Calculated properties

* ordered Ta0.25Nb0.75N (Cmmm): RPBE (remark: doubtful: it includes the strain energy of another functional's geometry) formation energy -0.97 eV per atom
* β-quartz SiO2: DFT (PBE) volume 14.2 Å³ per atom; vs measured: volume = 13.23 Å³/atom (diffraction)